First-principles data

When Zr2Zn3Al3 (Pmmm, no. 47) (+1.5% biaxial strain in the (100) plane) is calculated with revTPSS, the density of states within about 0.2 eV of the Fermi level is 0.305 states/eV per atom. We ran r2SCAN meta-GGA on TiPdPb (F-43m, no. 216) and found that its mean electron mass is 0.91 m_e. We ran HISS on Zr3Pd4In2 (P-3m1, no. 164) (at 9 GPa) and found that its density of states within about 0.2 eV of the Fermi level is 0.334 states/eV per atom. When RuAl2 (Fddd) is calculated with optB86b-vdW, the volume is 14 Å³/atom. We ran r2SCAN+rVV10 on Ge3In2Te6 (R-3m) and found that its density is 6.370 g/cm³, its mean distance to the nearest neighbour is 2.927 Å, its lattice constant a is 4.227 Å, its lattice constant c is 61.31 Å and its mean distance from the In site to its 6 nearest neighbours is 3.013 Å. We ran DFT (PBEsol) on Ni2AuSn (F-43m, no. 216) and found that its density of states within about 0.2 eV of the Fermi level is 0.593 states/eV per atom and its mean Fermi velocity is 6.037 10⁵ m/s. We ran PET-MAD-S 1.6 (machine-learned potential) on rutile tungsten(IV) oxide (at 4.5 GPa) and found that its volume is 11 Å³/atom. When WO2 (P21/c) at ambient pressure is measured, the volume is 11.09 Å³/atom (diffraction). We ran PBE0 on SeO2 (Pmc21) (+1.5% biaxial strain in the (100) plane, other dimensions held) and found that its calculated band gap is 5.9 eV. We ran DFT (PBEsol) on cubic Laves phase EuRh2 (-2.4% biaxial strain in the (001) plane) and found that its density is 11.46 g/cm³, its mean distance to the nearest neighbour is 2.744 Å, its shortest distance from Eu to its first shell of neighbours is 3.053 Å, its longest distance from Eu to its first shell of neighbours is 3.231 Å and its strain normal to the (001) plane is 2.902 %. When SiH4 (silicon tetrahydride) (C2/c, no. 15) (at 8 GPa) is calculated with SCAN, the median energy of the optical transitions is 8.498 eV. When Ba4NiAsO8 (Cmmm, no. 65) is calculated with DFT (PBEsol), the volume is 14 Å³/atom. We ran MS2 on HfRu3N4 (C2/m, no. 12) and found that its density of states within about 0.2 eV of the Fermi level is 0.525 states/eV per atom. When ZnS (zinc monosulfide) (P3m1, no. 156) is calculated with Stillinger-Weber (force field), the volume is 20 Å³/atom. Experimentally, ZnS (16-layer polytype, P63mc) has a volume of 19.78 Å³/atom (diffraction). We ran PET-OMAD-S (machine-learned potential) on Cu3AgZn2Si2Se8 (C2, no. 5) and found that its energy of formation is -0.4 eV/atom. We ran MACE-MPA-0+D3(BJ) (machine-learned potential) on C2H6Hg2O6S2 (C2/c, no. 15) and found that its lowest optical phonon at the zone centre (negative if imaginary) is 28.53 cm⁻¹. We ran DFT (PBEsol) on Bi3SbSe3 (P21/m) (remark: doubtful) and found that its mean electron mass is 0.09 m_e. When Cd2GeSiN4 (I-42m) (+3% biaxial strain in the (001) plane) is calculated with MS-B86bl, the hole mass (harmonic mean over directions) is 1.682 m_e. When Ag4In (R-3m, no. 166) is calculated with DFT-LDA, the density of states within about 0.2 eV of the Fermi level is 0.271 states/eV per atom. When wolframite-type magnesium wolframate (P2/c, no. 13) is calculated with r2SCAN meta-GGA (remark: doubtful), the hole mass (harmonic mean over directions) is 4.000 m_e. When Hf6CoSe2 (P-62m, no. 189) (+1.6% uniaxial strain along [1-100]) is calculated with DFT (PBEsol), the calculated band gap is 0.0 eV. When GaBAs2 (R3m) is calculated with r2SCAN meta-GGA, the lattice constant a is 3.697 Å, the lattice constant c is 36.73 Å, the density is 5.279 g/cm³ and the mean distance to the nearest neighbour is 2.194 Å. We ran MACE-MPA-0 (machine-learned potential) on Hf2ZrVO8 (Pmm2, no. 25) and found that its lowest optical phonon at the zone centre (negative if imaginary) is 33.76 cm⁻¹. We ran PET-MAD-S 1.6 (machine-learned potential) on ordered Zn0.5Cd0.5Sb4 (P-1, no. 2) and found that its volume is 31 Å³/atom. When C2H7N3S2 (P-1, no. 2) (at 3 GPa) is calculated with r2SCAN+rVV10 (remark: doubtful: the cell may not be fully relaxed), the mean electron mass is 1.48 m_e.